At the GAM level, MnBa₂P₂O₈ (C2/m) (under biaxial strain of -1.6% in the (001) plane) shows a calculated band gap of 0.91 eV.
According to HSE06, AlAgS₂ (Amm2) has a calculated band gap of 0.79 eV. In the lab, AlAgS2 (I-42d) shows a band gap of 3.13 eV (single crystal, room-temperature gap).
At the SOGGA level, Ta₅C₃P₂ (R3̄m) shows a calculated band gap of 0.00 eV.
According to PBEsol, Cs2KHfOF5 (I4mm) has a calculated band gap of 4.76 eV.
At the AM05 level, SnCu₄Ni₂Sb₇ (Pm) shows a calculated band gap of 0.00 eV.
According to HSEsol, NiCoCr₆Nb₂Ta₂ (P2/m) has a calculated band gap of 0.00 eV.
At the HSE06 level, Pt₂NbLi (P4/mmm) shows a calculated band gap of 0.00 eV.
At the M05-2X level, PbCuLa₃S₇ (P6₃) shows a calculated band gap of 4.09 eV.
At the GW (G0W0@r²SCAN) level, Sc₃LaAs₄Se₄ (Pm) (under biaxial strain of +1.5% in the (010) plane) shows a calculated band gap of 0.41 eV.
According to HSE06+D3, C₃H₁₂TlN (R3m) (at 3 gigapascals) has a calculated band gap of 5.54 eV.
According to HSE06, HgSb₂SeSCl₂ (Cm) has a calculated band gap of 1.10 eV.
At the MS-B86bl level, RuZrSi (P6̄2m) shows a calculated band gap of 0.00 eV. When it is measured, the band gap is 0 eV (Fe2P type, a metal, no gap).
According to evGW0@r²SCAN, Bi₂Ba₂O₇ (C2/m) has a calculated band gap of 3.30 eV.
According to rVV10, C20H8Cl2Mn2O8S2 (P-1) has a calculated band gap of 1.89 eV.
At the HSE06 level, HfMn2Cu3 (P4/mmm) shows a calculated band gap of 0.00 eV.
According to SG4, CuCoNb₂ (I4/mmm) (-1.5% [110] uniaxial strain) has a calculated band gap of 0.00 eV.
According to HSE06+D3, GaSeCl (Pmmn) has a calculated band gap of 1.26 eV.
At the DD-RSH-CAM level, Rb₂GeSb₂ (Ibam) (constrained to the Rb₂SnSb₂ lattice) shows a calculated band gap of 1.24 eV.
At the r²SCAN level, YAgAl (P63/mmc) (on the lattice of YZnAl) shows a calculated band gap of 0.00 eV.
At the HSE06 level, Co₂LaMgSb₂ (P3̄m1) shows a calculated band gap of 0.00 eV.
At the HSE06 level, BiAsSe (Pnma) shows a calculated band gap of 0.00 eV.
At the MN12-SX level, Hg6Se5Te (P-3m1) shows a calculated band gap of 0.00 eV.
At the HSE06 level, Ag2ZnGeSe2Te2 (C2) shows a calculated band gap of 0.59 eV.
At the HSE06+D3(BJ) level, C₁₄H₄Se₁₂ (P1̄) (constrained to the C₁₄H₄S₁₂ lattice) shows a calculated band gap of 1.21 eV.